First-principles data

* Co₉FeMn₂ (space group P4/mmm): SevenNet-0 (machine-learned potential) G_VRH 62.18 GPa, Young's modulus E in the Hill approximation 161.3 GPa, c11 173.1 GPa, c12 112.2 GPa, c13 110.5 GPa, c33 181.2 GPa
* TiNi15Al4 (space group P4/mmm), -0.75% biaxial strain in the (110) plane: PBEsol energy difference ΔE with respect to the unstrained lattice 1.582 meV atom⁻¹, avg. in-plane stress (+ = tension) -3.014 GPa
* Cs2Au2I3Cl3 (space group Fmm2), +1.2% uniaxial strain along [001]: PBE lattice parameter a 11.62 Å, b 11.66 Å, unit cell dimension c 11.66 Å, ρ 4.820 g/cc, mean NN distance 2.787 Å, minimum distance from Au to its nearest neighbors 2.321 Å
* Cd₂HgS₄Zn (space group P3m1), +0.8% (0001) biaxial strain: HSE06@PBE computed Eg^dir 1.584 eV
* ordered MoS₁.₂₅Se₀.₇₅ (space group Pm), -0.8% (001) biaxial strain: GFN1-xTB (tight binding) (remark: doubtful) directionally averaged hole effective mass (harmonic mean) 1.896 m_0
* Ba₂HfO₆Zr (space group P4/mmm), -1.6% (110) biaxial strain: PBEsol (remark: doubtful) ε(0) 51
* Sn2GeSi (space group Pmm2): optB88-vdW enthalpy of formation 0.1 eV atom⁻¹
* TiSnO4 (space group Cmmm): PET-OMat-S (machine-learned potential) V/N 12 A^3/atom
* Si₆TaWZr (space group P2), uniaxially strained by +0.75% along [010]: PBEsol lattice parameter a 4.760 Å, b 6.632 Å, unit cell dimension c 4.777 Å, ρ 7.893 g/cc, mean NN distance 2.569 Å, minimum distance from W to its nearest neighbors 2.576 Å
* h-BN (space group P63/mmc), +1% biaxial strain in the (0001) plane: rVV10 (remark: doubtful) directionally averaged hole effective mass (harmonic mean) 0.975 m_0
* 1T-hafnium disulphide: PET-MAD-S 1.6+D3(BJ) (machine-learned potential) V/N 22 A^3/atom
* HfO₈TiW₂ (space group P2/m): PET-OMat-S (machine-learned potential) (remark: doubtful: it relaxed to a cell whose proportions differ from the given one's by over 8%; without LO-TO splitting) highest-frequency Γ mode without LO–TO splitting 768 cm⁻¹
* Ag₂NbO₆Ta (space group R3): TPSS directionally averaged hole effective mass (harmonic mean) 1.649 m_0
* GaInO₆Zn₃ (space group R3m), external pressure of 15 GPa: PBE lattice parameter a 3.239 Å, unit cell dimension c 40.76 Å, ρ 6.411 g/cc, mean NN distance 1.943 Å, minimum distance from Ga to its nearest neighbors 1.870 Å, largest Ga–ligand distance in the first coordination shell 1.959 Å
* Fe₂Mn (space group P-3m1), -2% (0001) biaxial strain: PBEsol lattice parameter a 3.847 Å, unit cell dimension c 4.867 Å, ρ 8.870 g/cc, mean NN distance 2.360 Å, minimum distance from Mn to its nearest neighbors 2.357 Å, largest Mn–ligand distance in the first coordination shell 2.451 Å
* ordered InP₀.₂₅As₀.₇₅ (space group P3m1): SevenNet-0 (machine-learned potential) lowest Γ-point phonon frequency excluding acoustic modes (imaginary reported as negative) 34.32 cm⁻¹
* O₄TiV (space group Pmn2₁): PBE V/N 10 A^3/atom
* BiMg₂SbYb (space group P3m1), uniaxially strained by -1.5% along [0001]: PBE V/N 29 A^3/atom
* lead(II) sulfide (PbS) (space group P6₃/mmc): MS2 V/N 32 A^3/atom [measured: PbS (Fm-3m): volume = 26.15 Å³/atom (diffraction)]
* Zn6SSe3Te2 (space group P3m1): PBE effective mass of electrons 0.08 m_0
* ordered W₀.₅Mo₀.₅ (space group Cmmm), -1% (100) biaxial strain: RPBE electronic density of states near the Fermi level (within about 0.2 eV) 0.531 states/eV per atom
* příbramite (copper antimony diselenide): PBE+D3(BJ) V/N 23 A^3/atom
* O₅SbTa (space group I4mm): r2SCAN computed band gap 2.2 eV
* Ba₂GaO₆Ta (space group P4/mmm): TPSS V/N 13 A^3/atom